Simulation summary

Pd2AuCu (space group P4/mmm) was studied in MACE-MPA-0 (machine-learned potential), where its formation energy equals -0.10 eV per atom.
Within PET-OMat-S+D3(BJ) (machine-learned potential), zirconium tungstate (space group No. 164) (remark: without LO-TO splitting) is found to have a highest-frequency Γ mode without LO–TO splitting of 1006 cm⁻¹. Experimentally, ZrW2O8 (P213) has a highest zone-centre phonon of 1030 cm⁻¹ (powder, 298 K, Raman).
Within PBEsol, MgHgZnS3 (space group No. 156) is found to have a bulk modulus B of 64 GPa.
La2S2Te (space group No. 71) was studied in r2SCAN, where its mean atomic volume equals 36.2 Å3/atom.
Within r2SCAN+D3(BJ)-ATM, Zr2Ta5NbO12 (space group No. 1) is found to have a theoretical Eg of 1.23 eV.
Within HSE06, SrLa2S2H4 (space group No. 139) is found to have a lowest optical phonon frequency at Γ (imaginary shown as negative) of 75.24 cm⁻¹.
Within PBEsol, Sn3GeO8 (space group R-3) is found to have a mean atomic volume of 10.5 Å3/atom.
B2CSe (space group No. 122) was studied in sX-LDA, where its theoretical lowest direct band-gap energy E_dir equals 1.284 eV.
Mg2AlIn3Se8 (space group No. 166) was studied in PBEsol, where its direction-averaged hole mass mh (harmonic mean) equals 0.567 mₑ, its polycrystalline shear modulus in the Voigt-Reuss-Hill approximation equals 20.34 GPa, its Young's modulus (Voigt–Reuss–Hill average) equals 54.72 GPa, its Γ-point frequency of the computational cell's topmost phonon branch equals 292.0 cm⁻¹, its mixing energy relative to MgAl2Se4 and MgIn2Se4 in the Fd-3m structure equals 8.244 meV atom⁻¹ and its VRH Poisson's ratio equals 0.345.
Ba4SrTe5 (space group No. 166) (+1.2% uniaxial strain parallel to [0001]) was studied in HSE06, where its lowest optical phonon frequency at Γ (imaginary shown as negative) equals 34.21 cm⁻¹.
Tl3InP2Bi2 (space group No. 5) was studied in r2SCAN, where its In–neighbour distance averaged over the 4 closest atoms equals 2.748 Å and its Tl–neighbour distance averaged over the 4 closest atoms equals 2.806 Å.
WC-type zirconium monosulfide (biaxially strained by +2% in the (10-10) plane) was studied in PET-OMAD-S (machine-learned potential) (remark: without LO-TO splitting), where its highest-frequency Γ mode without LO–TO splitting equals 317 cm⁻¹.
AgZn5 (space group No. 189) was studied in r2SCAN, where its lattice parameter a equals 4.810 Å, its cell parameter along the c axis equals 4.343 Å, its mass per unit volume equals 8.298 g/cm^3, its mean distance to the closest neighbouring atom equals 2.690 Å and its Zn–neighbour distance averaged over the 12 closest atoms equals 2.735 Å.
Ni2Fe3 (space group No. 71) was studied in r2SCAN (remark: doubtful: it relaxed to a cell whose proportions differ from the given one's by over 8%), where its vL (polycrystal) equals 5.674 km/s, its transverse elastic wave velocity in the polycrystal equals 2.751 km/s and its θD from elastic constants equals 408.5 K.
Within HSE06, Fe2BiSbO8 (space group Immm) (+1.6% uniaxial strain along [100]) (remark: doubtful: the k-points may have missed a band edge, or a crossing of bands) is found to have a theoretical Eg of 2.09 eV.
Within r2SCAN, RbYSnBr6 (space group No. 149) (at the lattice parameters of RbScSnBr6) (remark: without LO-TO splitting) is found to have a highest-frequency Γ mode without LO–TO splitting of 202 cm⁻¹.
ScInBiO2 (space group No. 107) was studied in revTPSS (remark: doubtful: it includes the strain energy of another functional's geometry), where its formation energy equals -1.71 eV per atom.
Within PET-OMat-S (machine-learned potential), Ag2ScGe (space group No. 123) is found to have a second-order elastic constant C44 of 25.14 GPa, a VRH Poisson's ratio of 0.373, a vL (polycrystal) of 3.837 km/s, a transverse elastic wave velocity in the polycrystal of 1.729 km/s and a θD from elastic constants of 218.6 K.
Within PET-OMAD-S (machine-learned potential), LaYMo2N6 (space group No. 6) is found to have a Γ-point frequency of the computational cell's topmost phonon branch of 908.9 cm⁻¹.
tetragonal LiYO2 was studied in MACE-MPA-0+D3(BJ) (machine-learned potential) (remark: doubtful: it relaxed to a cell whose proportions differ from the given one's by over 8%), where its formation energy equals -3.12 eV per atom.
Within HSE06, CaLaAu2 (space group Fm-3m) is found to have a DOS near EF (about ±0.2 eV) of 0.625 states/eV per atom and a mean Fermi velocity ⟨vF⟩ of 5.946 10⁵ m/s.
RuPt (space group No. 51) was studied in HSE06, where its DOS near EF (about ±0.4 eV) equals 1.063 states/eV per atom.
Within PBEsol, Na2BiSbSe4 (space group No. 10) (remark: doubtful) is found to have a direction-averaged hole mass mh (harmonic mean) of 0.689 mₑ.
BaAu2GaIn (space group No. 22) was studied in r2SCAN, where its cell parameter along the c axis equals 11.64 Å, its mass per unit volume equals 9.568 g/cm^3, its mean distance to the closest neighbouring atom equals 2.905 Å and its Ga–neighbour distance averaged over the 4 closest atoms equals 2.743 Å.